Calculated properties

We ran PET-OMat-S (machine-learned potential) on the (10-10) face of hexagonal Au3Ag3Al2 intermetallic (space group No. 189) (12.5 Å film) and found that its specific surface energy is 1.0 J/m^2.
When the (100) face of tetragonal NbMoN (niobium molybdenum nitride) (space group No. 129) (7.7 Å film) is calculated with HISS (remark: doubtful: it includes the strain energy of another functional's geometry), the specific surface energy is 3.6 J/m^2.
When tetragonal CsCo2P2 (cesium cobalt phosphide) (space group No. 139) is calculated with DFT (PBEsol), the bulk elastic modulus is 62 GPa.
When cubic Na3TeF (space group No. 221) is calculated with DFT (PBEsol), the lattice constant a is 4.674 Å, the D_calc is 3.507 g/cm3, the mean nearest-neighbor separation is 2.530 Å and the average distance from Na to its 2 nearest neighbors is 2.337 Å. As measured, it has a = 4.703 Å (powder, X-ray diffraction).
We ran hybrid DFT (HSE06) on the neutral point defect Al_Ni in trigonal Pt3NiAl5 intermetallic (space group No. 156) (36-atom cell, from the pure elements) (remark: doubtful: it includes the strain energy of another functional's geometry) and found that its defect formation enthalpy ΔH_f is -1.9 eV.
When a neutral Ge vacancy (next to 1 Ge and 3 Si) in SnGe2Si13 (space group Cm) (32-atom cell) is calculated with hybrid DFT (HSE06) (remark: doubtful: the cell, or its vacuum, may be too small for this result), the computed largest gap near E_F is 0.651 eV and the computed energy of the lowest unoccupied state relative to the highest occupied state is 0.651 eV.
When orthorhombic Sc6Ru3Ir2 intermetallic (space group No. 71) is calculated with DFT (PBEsol), the N(E) within ~0.4 eV of E_F is 0.569 states/eV per atom, the modulus of rigidity (Hill average) is 50.17 GPa, the E_Hill is 134.2 GPa, the highest zone-center phonon frequency of the computed cell is 296.1 cm⁻¹, the alloy formation enthalpy from the Immm parent compounds Sc6Ir5 and Sc6Ru5 is 2.172 meV atom⁻¹ and the Poisson's ratio (Hill) is 0.338.
When Ag2CdGeSe3Te (space group Cm) is calculated with DFT (PBEsol), the modulus of rigidity (Hill average) is 14.47 GPa, the E_Hill is 39.64 GPa, the Poisson's ratio (Hill) is 0.369, the aggregate compressional wave velocity V_P is 3.444 km/s, the transverse elastic wave velocity in the polycrystal is 1.567 km/s and the elastic Debye temperature θ_D is 175.4 K.
We ran DFT (PBEsol) on the neutral point defect K_i in trigonal ordered KHgAs0.5Sb0.5 (space group No. 156) (24-atom cell) and found that its max. displacement of host atoms is 1.249 Å.
When CsY2Br7 (space group Cmmm) is calculated with DFT (r2SCAN), the computed band gap is 3.4 eV.
When the point defect Pt_V in zircon gadolinium orthovanadate (1 in 6) is calculated with DFT (r2SCAN), the net magnetic moment of the simulation cell (spin only) is 43 Bohr magnetons and the maximum local spin moment is 6.755 Bohr magnetons.
When trigonal CoSn8 intermetallic (space group No. 157) is calculated with DFT (PBEsol), the N(E) within ~0.4 eV of E_F is 0.582 states/eV per atom.
We ran DFT (r2SCAN) on orthorhombic Ru6Co6CuNi3 intermetallic (space group No. 42) (remark: doubtful) and found that its volume is 12 Å³ per atom.
When Sn substituting for In (site 2 of 4) in In4NAs3 (space group P21) (1 in 16) is calculated with DFT-LDA (remark: doubtful: the moment doesn't fit the electron count, so bands are partly filled on this k-mesh), the net magnetic moment of the simulation cell (spin only) is 0.739 Bohr magnetons and the maximum local spin moment is 0.145 Bohr magnetons.
When a 2D sheet of monoclinic ordered Hf0.8Zr0.2S0.8Se1.2 (space group No. 8) (2 layers) is calculated with HSE06+D3(BJ), the computed lowest direct band-gap energy E_dir is 1.431 eV.
We ran hybrid DFT (HSE06) on the neutral point defect V_Te (site 3 of 6) in triclinic Cd4Hg3SeTe6 (space group No. 1) (28-atom cell) and found that its computed largest gap near E_F is 1.288 eV and its computed energy of the lowest unoccupied state relative to the highest occupied state is 1.288 eV.
When the (010) surface of YRhGa (space group Pnma) (4.3 Å film) is calculated with DFT-LDA, the work function φ is 3.4 eV.
We ran hybrid DFT (HSE06) on the neutral point defect V_O (site 3 of 4) in triclinic sodium orthotitanate (Na4TiO4) (space group No. 2) (36-atom cell, from the pure elements) (remark: doubtful: it includes the strain energy of another functional's geometry) and found that its defect formation enthalpy ΔH_f is 5.7 eV.
We ran DFT (r2SCAN) on the point defect Sr_Ba (site 2 of 2) in trigonal Ba3Cu4P4 (barium copper phosphide) (space group No. 164) (1 in 9) and found that its energy of substitution is -0.1 eV.
When the point defect Fe_Zn (site 2 of 4) in monoclinic CdZn2O3 (cadmium zinc oxide) (space group No. 6) (1 in 8) is calculated with r2SCAN+rVV10 (remark: doubtful: the moment doesn't fit the electron count, so bands are partly filled on this k-mesh), the net magnetic moment of the simulation cell (spin only) is 4.562 Bohr magnetons and the maximum local spin moment is 3.682 Bohr magnetons.
We ran DFT (r2SCAN) on the (11-20) face of rhombohedral TaNb2C2 (tantalum niobium carbide) (space group No. 166) (9.4 Å film) and found that its work function φ is 3.4 eV.
When the (110) surface of CoPdZn2 (space group P4/mmm) (6.2 Å film) is calculated with DFT (r2SCAN), the work function φ is 4.6 eV.
When the point defect Sb_W (site 3 of 3) in trigonal V2W3C2N3 (space group No. 156) (1 in 12) is calculated with hybrid DFT (HSE06), the energy of substitution is 6.4 eV.
When a film with its surfaces parallel to the (11-20) planes of ScAuIn intermetallic (about 9 Å thick) is calculated with DFT (r2SCAN), the N(E) within ~0.2 eV of E_F is 0.873 states/eV per atom.